DFT results

## InSiAsO₆ (space group P312)
DFT-HSE06 results
calculated VBM–CBM gap: 4.61 eV

## Zn₂Pt₃O₈ (space group P4₃32)
DFT-HSE06 results
calculated VBM–CBM gap: 2.47 eV

## Cs₂RbLuH₆ (space group Amm2)
DFT-HSE06 results
calculated VBM–CBM gap: 3.21 eV

## MgZnSeS (space group P3m1)
DFT-HSE06 results
calculated VBM–CBM gap: 3.09 eV

## LiCu₃Ti₂O₆ (space group C2/m)
DFT-HSE06 results
calculated VBM–CBM gap: 2.48 eV

## PdSnF6 (space group R-3)
DFT-HSE06 results
calculated VBM–CBM gap: 4.20 eV

## Zn₅S₃F₄ (space group P4̄m2)
DD-r²SCANH with spin-orbit coupling results
calculated VBM–CBM gap: 4.84 eV

## Hf₁₁MoN₁₆ (space group P2)
r²SCANh results
calculated VBM–CBM gap: 0.94 eV

## CoSiTe (space group P2₁/c)
DD-r²SCANH with spin-orbit coupling results
calculated VBM–CBM gap: 0.83 eV

## tricalcium disilicate (Ca₃Si₂O₇) (space group P2₁/c)
DFT-HSE06 results
calculated VBM–CBM gap: 6.17 eV

## InBrF₂ (space group Cc)
G0W0 with spin-orbit coupling results
calculated VBM–CBM gap: 4.19 eV

## InAl₂BO₆ (space group Pnma)
DFT-r2SCAN results
calculated VBM–CBM gap: 4.21 eV

## LiRuZnSb (space group F4̄3m)
DFT-HSE06 results
calculated VBM–CBM gap: 0.00 eV

## PbLa₇GaAl₇O₂₄ (space group R3)
DD-RSH-CAM with spin-orbit coupling results
calculated VBM–CBM gap: 2.42 eV

## Sr3Cd2As2S2 (space group R-3m)
DFT-HSE06 results
calculated VBM–CBM gap: 1.77 eV

## magnesium scandium selenide (MgSc₂Se₄) (space group P2₁/c)
DFT-HSE06 results
calculated VBM–CBM gap: 1.62 eV
lab value: MgSc2Se4 (Fd-3m): band gap 2.3 eV (powder, optical absorption)